r2SCAN run on PbNbO3 (Pm-3m) finished: density = 8.646 g/cm³, mean distance to the nearest neighbour = 2.197 Å, lattice constant a = 4.059 Å, mean distance from the Nb site to its 6 nearest neighbours = 2.029 Å
HSE06@PBE run on HfO2 (Pca21) finished: theoretical band gap = 6.30 eV [experiment: HfO2 (amorphous): band gap = 5.7 eV (electron energy loss spectroscopy)]
LDA run on α-MnS (Fm3̄m) (remark: not the ground state) finished: density of states within about 0.2 eV of the Fermi level = 0.834 states/eV per atom, mean Fermi velocity = 5.470 10⁵ m/s, spin polarisation near the Fermi level = -30.58 %, largest spin moment on one atom = 3.214 μB [experiment: ordered moment = 5 μB (α, for Mn, 4.2 K)]
PBEsol run on VSnSe₄, two-dimensional crystal (remark: doubtful) finished: spin polarisation near the Fermi level = 35.34 %, largest spin moment on one atom = 0.639 μB
PBE run on Y₂PbZrO₆ (R32) finished: hole mass (harmonic mean over directions) = 2.514 m_e
PET-MAD-S 1.6 (machine-learned potential) run on cubic BaZrO₃, uniaxial strain ∥ [111]: -1.2% finished: energy relative to the unstrained cell = 1.514 meV/atom, uniaxial stress, positive in tension = -2.711 GPa
PBEsol run on ordered Zr₀.₂₅Ti₀.₇₅O₂ (C222), +2.4% (100) biaxial strain finished: lattice constant a = 5.256 Å, lattice constant b = 10.13 Å, lattice constant c = 5.544 Å, density = 4.082 g/cm³, mean distance to the nearest neighbour = 1.944 Å, shortest distance from O to its first shell of neighbours = 1.914 Å
GLLB-SC run on Si₂CGe (I4̄2d), +2% (001) biaxial strain finished: theoretical smallest direct gap = 0.609 eV
PBEsol run on AgNaF₂ (R3̄m) finished: static permittivity = 9.4
r2SCAN run on Zr₄RuPt₃Si₄ (Pm) (remark: doubtful: it includes the strain energy of another functional's geometry) finished: energy of formation = -1.18 eV per atom
PBEsol run on K2AgTlF6 (Fm-3m) finished: volume = 18.0 Å³ per atom
PBEsol run on beta-tridymite SiO2 (P63/mmc), -2.4% biaxial strain in the (0001) plane finished: volume = 16.6 Å³ per atom [experiment: unstrained SiO2 (P63/mmc): volume = 15.23 Å³/atom (diffraction)]
PET-OMat-S (machine-learned potential) run on Cr₂AlNbSe₆ (R3) finished: lowest optical phonon at the zone centre (negative if imaginary) = 107.0 cm⁻¹
PBEsol run on C14 TiZn₂ (P6₃/mmc) (remark: doubtful) finished: density of states within about 0.4 eV of the Fermi level = 1.091 states/eV per atom
PET-OMat-S (machine-learned potential) run on B8N7Sb (Fmm2) (remark: doubtful: it includes the strain energy of another functional's geometry) finished: energy of formation = -0.36 eV per atom
PBE run on Tm₃FeSi₃ (C2/m) finished: lattice constant a = 10.35 Å, lattice constant b = 4.115 Å, lattice constant c = 13.32 Å, β of the conventional cell = 111.1 °